TPSS predicts that Mg$_2$Sn$_2$GeO$_8$ (space group C2/m) has a calculated direct gap E$_g$,dir of 2.353 eV.
r2SCAN predicts that Pb5Se3Te2 (space group C2/m) has a cell volume per atom of 31.6 A^3/atom.
PBE+D3(BJ) gives the lead tin oxide PbSnO$_2$ (space group P4mm) a directional harmonic mean hole mass ⟨1/m$_h$*⟩⁻¹ of 1.996 mₑ.
Experiment gives unstrained PbHfO3 (Pbam) a volume of 13.97 Å³/atom (diffraction). PBEsol gives lead hafnate (space group P4mm) (-0.8% uniaxial strain along [001]) a cell volume per atom of 14.0 A^3/atom.
PBE+D3(BJ) gives the tin molybdenum selenide SnMoSe$_4$ (space group P2$_1$/m) (+4.5% shear strain between [010] and [100]) an average DOS within approximately ±0.4 eV of the Fermi level of 0.356 states/eV per atom, a strain energy per atom of 5.912 meV per atom and a shear stress σ$_s$ of 1.810 GPa.
PBEsol predicts that Mg4Te3Se (space group P-43m) has a cell volume per atom of 31.4 A^3/atom.
HSE06@PBE predicts that yttrium orthoaluminate (space group R$\bar{3}$) (at 4 GPa) has a calculated E$_g$ of 6.68 eV.
PET-OMat-S (machine-learned potential) gives Nb$_2$Ti$_2$CN$_3$ (space group Cmmm) (-0.75% uniaxial strain along [001]) a cell volume per atom of 10.5 A^3/atom.
PET-MAD-S 1.6 (machine-learned potential) predicts that vanadium pentasulfide (space group I4/mmm) has a cell volume per atom of 28.7 A^3/atom.
PBEsol predicts that the hafnium titanium silicide HfTi$_3$Si$_4$ (space group Pm) has a smallest first-neighbour distance of titanium of 2.544 Å and a largest Ti–ligand distance in the first coordination shell of 2.814 Å.
PBEsol gives an ultrathin sheet of tungsten ditelluride (+1.5% uniaxial strain along a shortest lattice vector) a CBM effective mass of 0.30 mₑ.
PBE gives HfTi3O8 (space group P2) a static ε$_r$ of 68.9.
When unstrained Ba2FeMoO6 (Fm-3m) is measured, the saturation moment per atom is 0.37 μB (polycrystal, 8 K, SQUID magnetometry). PBE predicts that double perovskite barium iron molybdate (space group Fm$\bar{3}$m) (+1.5% uniaxial strain along [111]) has a magnetic moment of 0.40 μB per atom.
r2SCAN gives the magnesium cadmium mercury sulfide MgCdHg$_2$S$_4$ (space group Pmm2) a cell volume per atom of 25.0 A^3/atom.
MACE-MPA-0 (machine-learned potential) gives the platinum palladium nickel silicide Pt$_2$PdNiSi$_4$ (space group Pm) (remark: without LO-TO splitting) an ω$_{max}$(Γ) of 392 cm⁻¹.
PET-MAD-S 1.6 (machine-learned potential) gives Hf2NbC2N (space group I4mm) (remark: without LO-TO splitting) an ω$_{max}$(Γ) of 635 cm⁻¹.